Within r²SCAN, trigonal TiMoC [P3m1, No. 156] (remark: doubtful: the cell is unstable against strain in DFT) is found to have a G_Hill of 54.07 GPa, a modulus of elasticity (Hill average) of 150.5 GPa, an elastic modulus C11 of 420.1 GPa, an elastic modulus C12 of 165.4 GPa, an elastic modulus C13 of 118.8 GPa and an elastic modulus C33 of 439.7 GPa.

Within GGA-PBEsol, hexagonal zinc monosulfide (+1.6% [0001] uniaxial strain) is found to have a G_Hill of 34.18 GPa, a modulus of elasticity (Hill average) of 89.25 GPa, an elastic modulus C11 of 125.2 GPa, an elastic modulus C12 of 58.09 GPa and an elastic modulus C13 of 43.22 GPa. In the lab, unstrained ZnS (P63mc) shows a shear modulus of 33.3 GPa (single crystal), a Young's modulus of 87.3 GPa (single crystal), a C11 of 122 GPa (single crystal, ultrasonic), a C12 of 59 GPa (single crystal, ultrasonic) and a C13 of 50.9 GPa.

Within GGA-PBEsol, gallium(III) antimonide (+3% [001] uniaxial strain) is found to have a G_Hill of 30.11 GPa, a modulus of elasticity (Hill average) of 74.97 GPa, a strain energy per atom of 4.382 meV atom⁻¹, a Poisson's ratio (Hill) of 0.245, a longitudinal wave speed c_L in a polycrystal of 4.020 km/s and a polycrystalline shear wave velocity of 2.337 km/s. In experiments on unstrained GaSb (F-43m), the shear modulus is 34.2 GPa (isotropic average of measured elastic constants), the longitudinal speed of sound is 4.26 km/s (298 K) and the transverse speed of sound is 2.52 km/s. In experiments on unstrained GaSb (cubic, F-43m), the Young's modulus is 76 GPa (298 K). In experiments on unstrained GaSb (sphalerite, F-43m), the Poisson's ratio is 0.3.

trigonal WAlN2 [P3m1, No. 156] was studied in PET-OMat-S (machine-learned potential), where its G_Hill equals 87.93 GPa, its modulus of elasticity (Hill average) equals 234.5 GPa, its elastic modulus C11 equals 333.7 GPa, its elastic modulus C12 equals 184.9 GPa, its elastic modulus C13 equals 149.6 GPa and its elastic modulus C33 equals 495.7 GPa.

rhombohedral CdHgSe2 [R3m, No. 160] was studied in GGA-PBEsol, where its G_Hill equals 14.59 GPa, its modulus of elasticity (Hill average) equals 40.01 GPa, its elastic modulus C11 equals 76.89 GPa, its elastic modulus C12 equals 42.37 GPa, its elastic modulus C13 equals 36.99 GPa and its elastic modulus C33 equals 80.16 GPa.

TiMoN2 [P-6m2] was studied in SevenNet-l3i5 (machine-learned potential), where its G_Hill equals 68.56 GPa, its modulus of elasticity (Hill average) equals 191.0 GPa, its elastic modulus C11 equals 446.2 GPa, its elastic modulus C12 equals 284.9 GPa, its elastic modulus C13 equals 218.4 GPa and its elastic modulus C33 equals 372.6 GPa.

Within PET-OMAD-S (machine-learned potential), L10 PtZn (under an applied pressure of 7.5 GPa) is found to have a G_Hill of 78.80 GPa, a modulus of elasticity (Hill average) of 211.7 GPa, an elastic modulus C11 of 357.1 GPa, an elastic modulus C12 of 140.9 GPa, an elastic modulus C13 of 192.4 GPa and an elastic modulus C33 of 269.3 GPa.

Within PET-OMAD-S (machine-learned potential), rhombohedral CsYTe2 [R-3m, No. 166] is found to have a G_Hill of 16.70 GPa, a modulus of elasticity (Hill average) of 41.84 GPa, an elastic modulus C11 of 48.57 GPa, an elastic modulus C12 of 12.96 GPa, an elastic modulus C13 of 19.76 GPa and an elastic modulus C33 of 53.70 GPa.

TiNiGe half-Heusler was studied in PET-OMat-S (machine-learned potential), where its G_Hill equals 78.35 GPa, its modulus of elasticity (Hill average) equals 199.2 GPa, its elastic modulus C11 equals 238.5 GPa, its elastic modulus C12 equals 98.51 GPa, its elastic modulus C44 equals 84.47 GPa and its Poisson's ratio (Hill) equals 0.271.

Within PET-OMAD-S (machine-learned potential), cubic Na4ICl3 [Pm-3m, No. 221] is found to have a G_Hill of 12.65 GPa, a modulus of elasticity (Hill average) of 31.79 GPa, a highest zone-center phonon frequency of the computed cell of 230.1 cm^-1, an alloy formation enthalpy from the Fm-3m parent compounds NaCl and NaI of 51.14 meV atom⁻¹, a Poisson's ratio (Hill) of 0.256 and a longitudinal wave speed c_L in a polycrystal of 3.802 km/s.

Within GGA-PBEsol, rhombohedral barium fluorotitanate [R-3m, No. 166] (at the lattice parameters of BaGeF6) is found to have a G_Hill of 29.33 GPa, a modulus of elasticity (Hill average) of 76.96 GPa, an elastic modulus C11 of 115.5 GPa, an elastic modulus C12 of 50.40 GPa and an elastic modulus C13 of 34.94 GPa.

Within PET-OMAD-S (machine-learned potential), Ta2MoN3 [P-6m2] is found to have a G_Hill of 182.9 GPa, a modulus of elasticity (Hill average) of 462.2 GPa, an elastic modulus C11 of 550.7 GPa, an elastic modulus C12 of 192.3 GPa, an elastic modulus C13 of 193.6 GPa and an elastic modulus C33 of 685.2 GPa.